Calculated properties

Compound; Space group; measured; Theory; Remark; Result
Y3Al2S6; C2/m, No. 12; -; LAK; doubtful: it includes the strain energy of another functional's geometry; formation energy referenced to the C2/m phases of Al5S6 and Y5S6 122.0 meV per atom
Ba2ZnS3; Pnma; band gap 3.18 eV (powder, optical absorption spectrum); M06-2X; -; "calculated maximum gap around the Fermi energy 4.985 eV; calculated HOMO-LUMO gap 4.985 eV"